DFT (PBE) run on HgBe2STe2 in P3m1 finished: c44 = 19.83 GPa, polycrystalline Poisson's ratio ν (Hill average) = 0.384
DFT (PBE) run on MoReS2Te2 in Imm2, -1% biaxial strain in the (001) plane finished: electronic DOS in a window of about ±0.4 eV centered on the Fermi energy = 0.367 states/eV per atom
PBE+D3(BJ) run on Nb3MoS7Se in P3m1, under biaxial strain of +0.5% in the (0001) plane finished: strain-induced change in total energy = 0.531 meV atom⁻¹, average of the two in-plane principal stresses (tension taken as positive) = 1.190 GPa
rSCAN run on ordered InTe0.5Se0.5, ultrathin sheet, biaxially strained in plane by -2% (remark: doubtful) finished: ionization energy = 5.55 eV
DFT (PBEsol) run on WAl2 in Cmmm finished: bulk modulus = 157 GPa; vs lab value: WAl2 (P6422): bulk modulus 168 GPa (powder X-ray diffraction in a diamond-anvil cell to 31.5 GPa)
DFT (PBE) run on BaMnSb2 in I4/mmm finished: a-axis lattice constant = 4.467 Å, cell length c = 24.64 Å, density ρ = 5.887 g/cm3, mean nearest-neighbour distance = 3.056 Å; vs lab value: a = 4.53, c = 24.34 Å (D023)
rev-vdW-DF2 run on ordered WSe0.5Te1.5 in C2/m (remark: doubtful) finished: electron effective mass m* = 0.47 mₑ
DFT-LDA run on InGa2PAs2 in P3m1 finished: formation energy = -0.26 eV atom⁻¹
DFT (PBE) run on HfZrSi2O8 in I-4m2 (remark: doubtful: it includes the strain energy of another functional's geometry) finished: formation energy = -3.11 eV atom⁻¹
MACE-MPA-0 (machine-learned potential) run on LiPb2ReO6 in Fm-3m finished: formation energy = -1.60 eV atom⁻¹
DFT (PBEsol) run on ordered PtS0.5Te0.5, ultrathin sheet, uniaxial Δa/a_0 = -1%, with a the shortest lattice vector finished: electronic DOS in a window of about ±0.2 eV centered on the Fermi energy = 0.554 states/eV per atom, strain-induced change in total energy = 0.455 meV atom⁻¹, uniaxial membrane stress (negative in compression) = -0.449 N/m
PET-MAD-S 1.6+D3(BJ) (machine-learned potential) run on CaZn2P2 in P-3m1, uniaxially strained by -2% along [0001] finished: mean atomic volume = 18.4 Å³/atom; vs lab value: unstrained CaZn2P2 (P-3m1): volume 19.31 Å³/atom (diffraction)
DFT (PBEsol) run on Hf3ZrTi2N6 in P-1, under biaxial strain of -0.8% in the (001) plane (remark: doubtful: it relaxed to a cell whose proportions differ from the given one's by over 8%) finished: mean atomic volume = 10.7 Å³/atom
DFT (PBE) run on Pd2Au in Immm, shear strain of +6.75% between the [100] and [010] directions (remark: without LO-TO splitting) finished: highest optical phonon frequency at Γ = 181 1/cm
DFT (PBEsol) run on SnO (tin monoxide), ultrathin sheet finished: computed E_g = 2.98 eV
CHGNet 0.3.0 (machine-learned potential) run on TaMn2 in P63/mmc, under biaxial strain of +0.8% in the (0001) plane finished: min. optical phonon freq. at Γ (imag. as negative) = 32.57 1/cm
DFT-LDA run on MnO in R-3m finished: net magnetization = 0.00 μ_B/atom
PET-OMAD-S (machine-learned potential) run on CdZnTiSe4 in I-4, -3% biaxial strain in the (001) plane finished: mean atomic volume = 24.6 Å³/atom
DFT (PBEsol) run on In5P3As2 in R3m finished: a-axis lattice constant = 4.216 Å, cell length c = 51.65 Å, density ρ = 5.117 g/cm3, mean nearest-neighbour distance = 2.568 Å, min. P–1NN distance = 2.547 Å, longest P–neighbour distance in the first coordination sphere = 2.568 Å
HSE06 hybrid DFT run on ordered MoS0.5Se1.5 in Pmn21, under biaxial strain of -0.8% in the (001) plane finished: computed lowest direct bandgap = 1.703 eV
LAK run on Sb2SeTe2, ultrathin sheet (remark: doubtful) finished: electron affinity (EA) = 3.89 eV
DFT (PBE) run on RbOH (rubidium hydroxide) in Cmcm, under biaxial strain of +1% in the (001) plane finished: electron effective mass m* = 0.48 mₑ
DFT (PBE) run on LiBiCl6 in R-3, +2% uniaxial strain along [0001], other dimensions held finished: strain-induced change in total energy = 0.609 meV atom⁻¹, uniaxial tensile stress (negative in compression) = 0.510 GPa
DFT (PBE) run on TiSnSe4, ultrathin sheet (remark: doubtful) finished: electronic DOS in a window of about ±0.2 eV centered on the Fermi energy = 0.242 states/eV per atom
DFT (PBE) run on WNi2Si3 in Pmc21 finished: a-axis lattice constant = 3.447 Å, lattice constant b = 8.701 Å, cell length c = 5.223 Å
PET-MAD-S 1.6 (machine-learned potential) run on Sn5SSe2Te2 in Imm2 (remark: without LO-TO splitting) finished: highest optical phonon frequency at Γ = 184 1/cm
MACE-MPA-0 (machine-learned potential) run on ordered GaAs0.8Sb0.2 in Cm finished: θ_D from elastic constants = 271.0 K
MS2 run on half-Heusler ZrPtSn finished: polycrystalline Poisson's ratio ν (Hill average) = 0.294, isotropic aggregate V_P = 4.840 km s⁻¹, polycrystalline shear wave velocity = 2.613 km s⁻¹, θ_D from elastic constants = 313.6 K
r2SCAN meta-GGA run on Na3As-type sodium antimonide, uniaxially strained by +3% along [1-100] finished: strain-induced change in total energy = 2.365 meV atom⁻¹, uniaxial tensile stress (negative in compression) = 0.931 GPa
DFT (PBEsol) run on Hf6NiSb2 in P-62m, biaxially strained by +1% in the (0001) plane, cell otherwise fixed finished: electronic DOS in a window of about ±0.2 eV centered on the Fermi energy = 0.573 states/eV per atom, strain-induced change in total energy = 3.897 meV atom⁻¹, average of the two in-plane principal stresses (tension taken as positive) = 3.163 GPa
r2SCAN+rVV10 run on WMo3S4Te4 in P3m1, uniaxially strained by -2.25% along [11-20] finished: computed E_g = 0.00 eV
PET-OMat-S (machine-learned potential) run on InGaSbP in R3m finished: mean atomic volume = 28.3 Å³/atom